{"compound": "GaAl3N4", "space_group": "P3m1", "system": "+1.6% uniaxial strain along [0001]", "lab value": "Al0.75Ga0.25N (alloy, wurtzite, P63mc): band gap 5.25 eV (film, 300 K, deep-UV photoluminescence)", "method": "GW (G₀W₀@PBE)", "theoretical lowest direct bandgap [eV]": 4.644}
{"compound": "ordered Hf0.75Zr0.25O2", "space_group": "Amm2, #38", "system": "ε_[010] = -1.6%, uniaxial", "method": "PBEsol", "a [angstrom]": 3.596, "b-axis lattice constant [angstrom]": 7.006, "unit-cell edge length c [angstrom]": 10.30, "ρ [g cm⁻³]": 9.658, "mean NN distance [angstrom]": 2.054, "shortest Zr–X distance (X in the first shell) [angstrom]": 2.055}
{"compound": "La4InSnSi4", "space_group": "P4/m, #83", "method": "PBE", "atomic volume [A^3/atom]": 25.5}
{"compound": "Ga4Te2SeS", "space_group": "P3m1", "system": "P3m1 order with 12% unlike pairs", "method": "LDA", "relative energy taking the P3m1 atomic ordering with 25% unlike-species pairs as zero [meV per atom]": 0.132}
{"compound": "Ga4Se3S", "space_group": "R3m", "method": "PET-OMat-S+D3(BJ) (machine-learned potential)", "modulus of rigidity (Hill average) [GPa]": 19.87, "Hill-averaged Young's modulus [GPa]": 49.52, "C11 [GPa]": 98.25, "C12 [GPa]": 26.62, "C13 [GPa]": 9.98, "C33 [GPa]": 38.53}
{"compound": "Mg3HfSn2O9", "space_group": "P4/mmm, #123", "method": "HSE06@PBE", "theoretical lowest direct bandgap [eV]": 2.679}
{"compound": "anti-K2NiF4-type Ca4As2O", "system": "ε_[001] = +2%, uniaxial", "lab value": "unstrained Ca4As2O (I4/mmm): a = 4.537 Å", "method": "PBEsol", "a [angstrom]": 4.493, "unit-cell edge length c [angstrom]": 15.58, "ρ [g cm⁻³]": 3.444, "mean NN distance [angstrom]": 2.579, "shortest O–X distance (X in the first shell) [angstrom]": 2.246, "longest O–neighbour distance in the first coordination sphere [angstrom]": 2.246}
{"compound": "Pt3S2Se4", "space_group": "Cm", "system": "+2% uniaxial strain along [001]", "method": "LDA", "atomic volume [A^3/atom]": 18.5}
{"compound": "fcc Ir", "space_group": "Fm-3m, #225", "lab value": "volume 14.15 Å³/atom (diffraction)", "method": "AM05", "atomic volume [A^3/atom]": 13.9}
{"compound": "BaCd2P2", "space_group": "P-3m1, #164", "system": "under biaxial strain of +1.6% in the (0001) plane", "method": "LDA", "CBM effective mass [m0]": 0.13}
{"compound": "Cr2OSBr2", "space_group": "Pmm2", "method": "rev-vdW-DF2", "atomic volume [A^3/atom]": 20.2}
{"compound": "Pd3Ir2NiSi3", "space_group": "Pm, #6", "method": "PBEsol", "ρ [g cm⁻³]": 11.65, "mean NN distance [angstrom]": 2.364, "a [angstrom]": 6.153, "b-axis lattice constant [angstrom]": 3.640, "unit-cell edge length c [angstrom]": 6.183, "β (conventional cell) [deg]": 119.4}